Ge1 Si5 Sn2 in R3m, Ga-on-Si substitution (GaSi) (next to 4 Sn), dopant: Ga, 20% | DFT-PBE | density of states within about 0.4 eV of the Fermi level: 0.167 states/eV per atom
Re1 Ru1 Ti2 in Fm$\bar{3}$m | DFT-PBE | volume: 15 Å³ per atom
TaSSe in P63mc, sheet, 3 layers | PBE+D3(BJ) (remark: doubtful) | work function: 5.7 eV
Al1 As4 Ga3 in P$\bar{4}$2m, Fe-on-Ga substitution (FeGa) (site 2 of 2), -1.2% biaxial strain in the (001) plane, 1/12 doping | DFT-r2SCAN | net spin moment of the cell: 5 μB | largest spin moment on one atom: 3.514 μB
(11$\bar{2}$0) Ag1 Cr1 S2 surface in R3m, 3.5-Å-thick slab | DFT-PBEsol | largest spin moment on one atom: 2.811 μB
(11$\bar{2}$0) wurtzite AlAs surface in P6$_3$mc, 12.0-Å-thick slab | DFT-PBE (remark: doubtful: it includes the strain energy of another functional's geometry) | surface energy: 0.7 J/m²
Ge1 S1 Se1 Sn1 in R3m, neutral Ge vacancy (VGe), pure-element reservoirs, 28-atom supercell | rev-vdW-DF2 (remark: doubtful) | formation energy: 1.2 eV
Al2 Cu1 in P$\bar{3}$m1, neutral Cu-on-Al antisite (CuAl), in the aluminum-rich limit, using a cell of 27 atoms | LAK (remark: doubtful: it includes the strain energy of another functional's geometry) | formation energy: 0.3 eV
CSi5 in P3m1, Co substituting for Si (site 2 of 5), 1 in 20 | DFT-r2SCAN | density of states within about 0.4 eV of the Fermi level: 0.200 states/eV per atom
S4 Sn1 Ti1 in P3m1, In-on-Sn substitution (InSn), sublattice concentration 1/4 | DFT (LDA) (remark: doubtful: it includes the strain energy of another functional's geometry) | substitution energy: 0.6 eV
C5 Si4 Sn1 in Cm, neutral Si vacancy (VSi) (site 3 of 4), 30-atom host supercell | DFT-PBEsol (remark: doubtful: the moment doesn't fit the electron count, so bands are partly filled on this k-mesh) | net spin moment of the cell: 1.378 μB | largest spin moment on one atom: 0.288 μB
PtPd3Ni2Si3 in Amm2 | MACE-MPA-0 (machine-learned potential) (remark: without LO-TO splitting) | highest zone-center phonon frequency: 378 cm⁻¹
As1 Ga3 P2 in Imm2 | PET-MAD-S 1.6+D3(BJ) (machine-learned potential) | volume: 21 Å³ per atom
A-type Y$_2$O$_3$ in P$\bar{3}$m1 | PET-OMAD-S (machine-learned potential) | volume: 13 Å³ per atom [expt.: Y2O3 (Ia-3): volume 14.90 Å³/atom (295 K, diffraction)]
(100) tetragonal InTe surface, 12.9-Å-thick slab | PET-MAD-S 1.6 (machine-learned potential) | surface energy: 0.2 J/m²
Cl6 K2 Sn1 in P2$_1$/c, Cs-on-K substitution (CsK), sublattice concentration 1/8 | DFT-PBEsol | lattice constant a: 7.095 Å | lattice constant b: 7.174 Å | lattice constant c: 12.27 Å | mean distance from the doped site to its 8 nearest neighbours: 3.494 Å | change in volume per atom: 1.174 %
(010) marcasite-type OsP$_2$ surface, 14.7-Å-thick slab | DFT-HSE06 | electron affinity: 4.7 eV
(11$\bar{2}$0) Ga1 In1 O4 Zn1 surface in R3m, 6.6-Å-thick slab | DFT (LDA) | calculated band gap: 1.7 eV [expt.: bulk Ga1 In1 O4 Zn1 (R-3m): band gap 3.27 eV (powder, optical gap)]
As1 In2 P1 in R3m | DFT-PBEsol | volume: 27 Å³ per atom
(100) orthorhombic NiGe surface in Pnma, 10.6-Å-thick slab | DFT-r2SCAN | mean distance to the nearest neighbour: 2.339 Å | distance between the film's outermost nuclei: 9.796 Å | shortest distance between two atoms: 2.301 Å
β-GaS in P6$_3$/mmc, nanosheet, N = 3 layers | PBE+D3(BJ) | electron affinity: 3.9 eV
PdNiSi in P-62m, (10-10) surface, 5.3 Å film | PET-OMat-S (machine-learned potential) | surface energy: 1.7 J/m²
Nb1 W1 in Cmmm, neutral W vacancy (VW), 32-atom host supercell | DFT-PBE | mean outward shift of the defect site's first shell of neighbours: -0.040 Å | largest shift of a host atom: 0.084 Å
Cl2 N2 Ti1 Zr1 in Pmm2, nanosheet, 1L | DFT-PBE (remark: doubtful) | ionization potential: 6.4 eV
IrCoSi2 in P21, (100) surface, 13.7 Å film | DFT-PBE | work function: 4.8 eV
Co2CSe in Pmn21, (100) surface, 4.2 Å film | DFT-PBE | surface energy: 1.1 J/m²
ceria (CeO$_2$) in Fm$\bar{3}$m | PBE+D3 (remark: doubtful: it includes the strain energy of another functional's geometry) | formation energy: -3.4 eV per atom [expt.: formation enthalpy -1089 kJ/mol (fluorite, 298 K)]
TlMgCl3 in P63/mmc | DFT (LDA) | hole mass (harmonic mean over directions): 1.636 m_e
Bi4S3Se3 in C2/m | PBE+D3(BJ) | mean spacing of the layers: 9.384 Å
CdNiS2 in P3m1, Ga substituting for Cd, 25% Ga | DFT-PBE | lattice constant a: 3.829 Å | lattice constant c: 6.370 Å | mean distance from the doped site to its 4 nearest neighbours: 2.319 Å | change in volume per atom: -3.169 %
CdI2-type PtO$_2$, nanosheet, 1L | DFT-PBEsol | calculated smallest direct gap: 2.148 eV
Lu1 Na1 S1 Se1 in I4$_1$md | DFT-r2SCAN | volume: 23 Å³ per atom